TaVC2 [R3m] was studied in DFT-PBEsol, where its Debye temperature derived from elastic moduli equals 418.9 K.
Within DFT-PBEsol, A15 Mo3Ga [Pm-3n] is found to have a near-Fermi-level density of states (DOS, window half-width ≈ 0.2 eV) of 0.447 states/eV per atom.
SnGeSi4 [I-4m2] was studied in DFT-PBEsol (remark: without LO-TO splitting), where its top zone-centre optical mode equals 462 cm⁻¹.
As measured, CsBr (Fm-3m) has a = 7.23 Å (β, rock-salt). As measured, CsBr (Pm-3m) has a density of 4.456 g/cm³ (single crystal, 298 K). rock salt caesium bromide [Fm-3m] was studied in DFT-PBEsol, where its mass density equals 3.787 g/cm³, its avg. NN distance r_NN equals 3.600 angstrom, its length of lattice vector a equals 7.200 angstrom and its average Br-site bond length (6 nearest neighbors) equals 3.600 angstrom.
ScInN2 [P4/mmm] (-1% biaxial strain in the (001) plane) was studied in PET-OMat-S (machine-learned potential), where its strain energy E_s equals 2.541 meV per atom and its half-trace of the in-plane stress tensor (compression negative) equals -3.379 GPa.
Within DFT-PBEsol, ScTi3N4 [Pm-3m] is found to have a mass density of 5.229 g/cm³, an avg. NN distance r_NN of 2.133 angstrom, a length of lattice vector a of 4.267 angstrom, a mean bond length at the Ti site for 6-fold coordination of 2.133 angstrom and a mean bond length at the Sc site for 6-fold coordination of 2.133 angstrom.
Within PET-OMat-S (machine-learned potential), half-Heusler HfNiSi is found to have a lowest optical phonon frequency at Γ (imaginary shown as negative) of 241.6 cm⁻¹, a mean κ_lat (T = 300 K) of 31.86 W m⁻¹ K⁻¹ and an isotopically pure lattice thermal conductivity κ_pure at 300 K, averaged over x, y and z of 32.47 W m⁻¹ K⁻¹.
Measurements on PbBr2 (Pnma) find a volume of 30.32 Å³/atom (diffraction). Within RPBE, PbBr2 (plumbous bromide) [Fm-3m] is found to have a mean atomic volume of 36.1 Å3/atom.
AlBN2 [P-4m2] was studied in TPSS, where its computed energy gap equals 3.08 eV.
Measurements on Sn (Fd-3m) find a band gap of 0.0 eV (α (gray tin), zero-gap). Within PBEsol+D3(BJ), alpha-elemental tin [Fd-3m] is found to have a computed energy gap of 0.00 eV.
Experimentally, MgCO3 (R-3c) has a shear modulus of 68 GPa (magnesite, single crystal, 298 K, isotropic average), a Young's modulus of 169.7 GPa (magnesite), a C11 of 262 GPa (Brillouin scattering), a C12 of 75.6 GPa (magnesite, 298 K) and a C13 of 58.8 GPa (magnesite, 298 K). Within DFT-PBEsol, magnesite (magnesium carbonate) is found to have an isotropic shear modulus μ (Hill approximation) of 67.17 GPa, an E_Hill of 168.3 GPa, a second-order elastic constant C11 of 257.0 GPa, a second-order elastic constant C12 of 76.32 GPa and a second-order elastic constant C13 of 60.77 GPa.
Within RPBE, rhombohedral potassium metaniobate [R3m] ((0001) plane strained biaxially by -0.75%) is found to have an average electron effective mass of 1.22 m₀.